{"formula": "Na9Ga4", "sg": "#63", "case": "at 3 GPa", "xc": "DFT-PBEsol", "remark": "doubtful", "density of states within about 0.4 eV of the Fermi energy [states/eV per atom]": 0.388}
{"formula": "ZB InP", "xc": "DFT-PBEsol", "volume [Å³/atom]": 25.3, "measured": "volume = 25.27 Å³/atom (diffraction)"}
{"formula": "PbZnS2", "sg": "#166", "xc": "PW91", "volume [Å³/atom]": 21.3}
{"formula": "In4AlSb5", "sg": "#44", "case": "at 0.5 GPa", "xc": "PBEsol+D3(BJ)", "volume [Å³/atom]": 32.5}
{"formula": "B2 RuSi", "case": "-3% uniaxial strain along [001]", "xc": "DFT-PBEsol", "density [g/cm^3]": 8.808, "mean nearest-neighbour distance [Å]": 2.511, "distance from silicon to the closest atom in its first coordination shell [Å]": 2.511, "maximum first-shell Si–neighbour separation r_max [Å]": 2.511, "mean ε_trans [%]": 0.693, "measured": "unstrained RuSi (β, B2, Pm-3m): density = 8.5 g/cm³"}
{"formula": "CuCoNi2", "sg": "#187", "xc": "PET-OMat-S (machine-learned potential)", "remark": "without LO-TO splitting", "highest Γ-point phonon frequency [cm^-1]": 290}
{"formula": "AgWO3", "sg": "#221", "xc": "DFT-PBEsol", "volume [Å³/atom]": 11.8}
{"formula": "RuNbN2", "sg": "R-3m", "xc": "MACE-MPA-0 (machine-learned potential)", "formation energy [eV per atom]": -0.17}
{"formula": "ScInAl2N4", "sg": "#6", "xc": "MACE-MPA-0 (machine-learned potential)", "frequency of the lowest Γ-point optical mode (negative values denote imaginary frequencies) [cm^-1]": 114.2}
{"formula": "AlBN2", "sg": "Cm", "case": "-1% biaxial strain in the (001) plane", "xc": "DFT-PBE", "elastic strain energy [meV/atom]": 3.085, "average in-plane stress (tensile positive) [GPa]": -5.471}
{"formula": "CdSiAsCl", "sg": "#156", "case": "at 4 GPa", "xc": "rev-vdW-DF2", "volume [Å³/atom]": 23.4}
{"formula": "cubic AlSb", "case": "+1% uniaxial strain along [111]", "xc": "PBE+D3", "calculated lowest direct band-gap energy E_dir [eV]": 1.381, "measured": "unstrained AlSb (F-43m): smallest direct gap = 2.22 eV (300 K, optical)"}
{"formula": "SnGe2Si2", "sg": "Cm", "xc": "GFN1-xTB (tight binding)", "frequency of the lowest Γ-point optical mode (negative values denote imaginary frequencies) [cm^-1]": 40.08}
{"formula": "MgZn4O5", "sg": "#44", "case": "+2.4% uniaxial strain along [010], other dimensions held", "xc": "DFT-r2SCAN", "calculated lowest direct band-gap energy E_dir [eV]": 1.489, "measured": "Zn0.8Mg0.2O (alloy, Fm-3m): smallest direct gap = 4.73 eV (film, abstract says band gap)"}
{"formula": "MnZn", "sg": "#221", "xc": "optB86b-vdW", "remark": "without LO-TO splitting", "highest Γ-point phonon frequency [cm^-1]": 245}
{"formula": "W3Mn20C6", "sg": "#225", "xc": "DFT-PBE", "volume [Å³/atom]": 10.0}
{"formula": "La2PdCuSb4", "sg": "#115", "case": "-1.5% biaxial strain in the (001) plane", "xc": "DFT-PBEsol", "lattice parameter a [Å]": 4.350, "length of lattice vector c [Å]": 10.20, "density [g/cm^3]": 8.040, "mean nearest-neighbour distance [Å]": 2.907, "distance from copper to the closest atom in its first coordination shell [Å]": 2.658, "maximum first-shell Cu–neighbour separation r_max [Å]": 2.658}
{"formula": "rutile VO2", "sg": "P42/mnm", "xc": "DFT-PBEsol", "remark": "doubtful", "maximum site-projected spin moment [Bohr magnetons]": 0.800}
{"formula": "BiSbSe3", "sg": "#8", "xc": "PBE+D3(BJ)", "volume [Å³/atom]": 26.8}
{"formula": "Hg2AsF", "sg": "R3m", "case": "at 4 GPa", "xc": "DFT-PBE", "volume [Å³/atom]": 20.1}
{"formula": "Li2TaNbO6", "sg": "#146", "case": "+0.75% biaxial strain in the (10-10) plane", "xc": "RPBE", "remark": "doubtful", "harmonic mean of the directional hole effective masses [m_e]": 1.899}
{"formula": "ScLu2AlO6", "sg": "P-6m2", "xc": "DFT-PBE", "harmonic mean of the directional hole effective masses [m_e]": 1.507, "polycrystalline shear modulus in the Voigt-Reuss-Hill approximation [GPa]": 76.73, "Young's modulus (Voigt–Reuss–Hill average) [GPa]": 199.4, "elastic tensor component C11 [GPa]": 255.5, "elastic tensor component C12 [GPa]": 125.7}
{"formula": "Be2YN2Cl", "sg": "#187", "case": "+1.6% biaxial strain in the (0001) plane", "xc": "HSE06@PBE", "calculated E_g [eV]": 2.64}
{"formula": "Y2ScAlN4", "sg": "#160", "xc": "MACE-MPA-0 (machine-learned potential)", "elastic tensor component C44 [GPa]": 110.1, "Poisson's ratio ν_H in the Hill approximation": 0.261, "v_L (polycrystal) [km s⁻¹]": 7.958, "polycrystalline shear wave velocity [km s⁻¹]": 4.524, "elastic Debye temperature θ_D [K]": 647.3}
{"formula": "Hf2ZrGeO8", "sg": "Amm2", "xc": "TPSS", "average electron effective mass [m_e]": 0.70}
{"formula": "In2Al5BN8", "sg": "#156", "xc": "DFT-PBE", "lattice parameter a [Å]": 3.178, "length of lattice vector c [Å]": 20.75, "density [g/cm^3]": 4.458, "mean nearest-neighbour distance [Å]": 1.863, "distance from nitrogen to the closest atom in its first coordination shell [Å]": 1.494, "maximum first-shell N–neighbour separation r_max [Å]": 2.080}
{"formula": "zinc-blende CdTe", "sg": "#216", "case": "+1% uniaxial strain along [001], other dimensions held", "xc": "PET-OMAD-S (machine-learned potential)", "remark": "without LO-TO splitting", "highest Γ-point phonon frequency [cm^-1]": 142, "measured": "unstrained CdTe (F-43m): highest zone-centre phonon = 141 cm⁻¹ (Raman scattering)"}
{"formula": "Y2ZnZrO6", "sg": "#14", "xc": "MACE-MPA-0+D3(BJ) (machine-learned potential)", "frequency of the lowest Γ-point optical mode (negative values denote imaginary frequencies) [cm^-1]": 57.26}
{"formula": "rock-salt InN", "sg": "Fm-3m", "xc": "HSEsol", "calculated E_g [eV]": 0.89, "measured": "InN (P63mc): band gap = 0.7 eV (300 K, direct)"}
{"formula": "CuGa5Se8", "sg": "P-42m", "xc": "PET-OMat-S+D3(BJ) (machine-learned potential)", "formation energy [eV per atom]": -0.53}
{"formula": "Cd2SeTe", "sg": "#115", "xc": "MACE-MPA-0+D3(BJ) (machine-learned potential)", "formation energy [eV per atom]": -0.45}
{"formula": "RuRh2Co2", "sg": "I4/mmm", "xc": "MACE-MPA-0 (machine-learned potential)", "formation energy [eV per atom]": 0.07}